Calculated properties

Within DFT-r2SCAN, BaRh₂Ge₄S₆ (space group #61) is found to have a cell volume per atom of 20.0 Å³ per atom. Experiment gives it a volume of 19.70 Å³/atom (293 K, diffraction). Cs3Hg2CdCl9 (space group P-3m1) was studied in r2SCAN+rVV10, where its cell volume per atom equals 29.1 Å³ per atom. Sr₃Mn₂ScO₉ (space group #164) was studied in r2SCAN+U, where its cell volume per atom equals 11.8 Å³ per atom. NaSr2PuTe4 (space group P2/m) was studied in r2SCAN+rVV10, where its cell volume per atom equals 34.5 Å³ per atom. RbLi₂PSe₄ (space group #121) was studied in r2SCAN+rVV10, where its cell volume per atom equals 25.4 Å³ per atom. PrHIBr (space group #164) was studied in r2SCAN+rVV10, where its cell volume per atom equals 26.7 Å³ per atom. Within DFT-r2SCAN, CaMn₂B₆ (space group #71) is found to have a cell volume per atom of 9.2 Å³ per atom. Pr(OH)₂Cl (space group #11) was studied in DFT-r2SCAN, where its cell volume per atom equals 13.0 Å³ per atom. Within DFT-r2SCAN, Ba₂Sr₃Au₄ (space group #14) is found to have a cell volume per atom of 32.9 Å³ per atom. CdNpVO6 (space group C2/c) was studied in DFT-r2SCAN, where its cell volume per atom equals 14.2 Å³ per atom. Rb₂KCrOF₅ (space group #42) was studied in r2SCAN+U, where its cell volume per atom equals 16.9 Å³ per atom. Sr6Pd3Zn (space group P21/m) was studied in DFT-r2SCAN, where its cell volume per atom equals 34.8 Å³ per atom. C14H26CoO20S2 (space group P-1) was studied in r2SCAN+U+rVV10, where its cell volume per atom equals 9.0 Å³ per atom. B6N6H10 (space group C2/c) was studied in r2SCAN+rVV10, where its cell volume per atom equals 9.1 Å³ per atom. Within DFT-r2SCAN, NaSiON (space group #29) is found to have a cell volume per atom of 11.5 Å³ per atom. RbIn₂NpI₆ (space group #146) was studied in r2SCAN+rVV10, where its cell volume per atom equals 47.0 Å³ per atom. Within r2SCAN+U, CeMoO₄Cl (space group #14) is found to have a cell volume per atom of 15.8 Å³ per atom. In the lab, CeMoO4Cl (Pc) shows a volume of 15.71 Å³/atom (297 K, diffraction). Within DFT-r2SCAN, Sc₃Au₂Al₇ (space group #166) is found to have a cell volume per atom of 17.8 Å³ per atom. Within DFT-r2SCAN, La₂MgZn₁₆ (space group #160) is found to have a cell volume per atom of 16.6 Å³ per atom. NbMo₂Fe₉ (space group #166) was studied in DFT-r2SCAN, where its cell volume per atom equals 13.1 Å³ per atom. Within DFT-r2SCAN, SrPtPoO₆ (space group #149) is found to have a cell volume per atom of 15.0 Å³ per atom. Ni5Al (space group P-62m) was studied in DFT-r2SCAN, where its cell volume per atom equals 10.8 Å³ per atom. Hf3Co2Zn (space group P4/mmm) was studied in DFT-r2SCAN, where its cell volume per atom equals 16.5 Å³ per atom. Within r2SCAN+rVV10, Tl2DyGaI6 (space group R3) is found to have a cell volume per atom of 42.3 Å³ per atom. MgZn2TeO6 (space group C2/c) was studied in DFT-r2SCAN, where its cell volume per atom equals 12.5 Å³ per atom. Rb₂NpF₇ (space group #15) was studied in DFT-r2SCAN, where its cell volume per atom equals 16.2 Å³ per atom. TiRuRhIr (space group Pmmm) was studied in DFT-r2SCAN, where its cell volume per atom equals 14.1 Å³ per atom. Within DFT-r2SCAN, Co₃Ni₅ (space group #65) is found to have a cell volume per atom of 10.6 Å³ per atom. PON (space group #9) was studied in DFT-r2SCAN, where its cell volume per atom equals 11.6 Å³ per atom. Within r2SCAN+U+rVV10, KFe2PdCl8 (space group C2/m) is found to have a cell volume per atom of 26.2 Å³ per atom. Within DFT-r2SCAN, RhPt₃Sb₈ (space group #148) is found to have a cell volume per atom of 22.7 Å³ per atom. CsTl3In2I6 (space group C2/m) was studied in r2SCAN+rVV10, where its cell volume per atom equals 43.9 Å³ per atom.